1. CaOsBeH6 (R3m, #160): GGA-PBE volume 9.3 Å³/atom
2. KSbBr4 (Pnna, #52): r2SCAN+rVV10 volume 34.3 Å³/atom
3. Zr6RuAs2 (P-62m, #189): r²SCAN volume 19.9 Å³/atom
4. CPN3 (R-3c, #167): HSE volume 6.8 Å³/atom
5. Ba2YTiO5(OH) (Cm, #8): r²SCAN volume 13.7 Å³/atom
6. SrSn2Se4 (Ama2, #40): r2SCAN+rVV10 volume 30.5 Å³/atom; vs measured: SrSn2Se4 (Fdd2): volume 28.99 Å³/atom (293 K, diffraction)
7. GaGeP (P3m1, #156): r²SCAN volume 21.1 Å³/atom
8. CaTi2S4 (P-1, #2): r²SCAN volume 20.3 Å³/atom
9. NaNbBr4Cl4 (P1, #1), spin-paired calculation: optB86b-vdW volume 28.1 Å³/atom
10. TaO2 (I41/amd): r2SCAN+rVV10 volume 11.6 Å³/atom; vs measured: TaO2 (I41/a): volume 11.31 Å³/atom (diffraction)
11. TiZnAl (Imma): r²SCAN volume 15.2 Å³/atom
12. Na3Al(PO4)2 (R3, #146): GGA-PBEsol volume 11.2 Å³/atom
13. RbHf2AsS3 (Cm): r2SCAN+rVV10 volume 27.0 Å³/atom
14. MgReC2 (R-3m): r²SCAN volume 10.4 Å³/atom
15. PbGe5Te6 (Cm): r2SCAN+rVV10 volume 28.7 Å³/atom
16. CsBr3 (Pnma): r²SCAN volume 40.4 Å³/atom
17. NdOs2Ir2B4 (P-4, #81): r2SCAN+rVV10 volume 12.7 Å³/atom
18. RbLaS2 (R-3m, #166): r²SCAN volume 30.9 Å³/atom; vs measured: volume 30.54 Å³/atom (293 K, diffraction)
19. gallium arsenide: r2SCAN+rVV10 volume 22.5 Å³/atom; vs measured: volume 22.59 Å³/atom (diffraction)
20. SiBPF10 (Cm, #8): r2SCAN+rVV10 volume 14.8 Å³/atom
21. CaB3C2N (Amm2, #38): HSE volume 11.4 Å³/atom
22. W2ReSi2 (I4/mmm, #139): r²SCAN volume 14.1 Å³/atom
23. KNaSO4 (Cmcm, #63): r²SCAN volume 14.2 Å³/atom; vs measured: KNaSO4 (P3m1): volume 13.96 Å³/atom (diffraction)
24. Rb2CuVS4 (Fddd): r2SCAN+rVV10 volume 25.8 Å³/atom; vs measured: volume 26.55 Å³/atom (293 K, diffraction)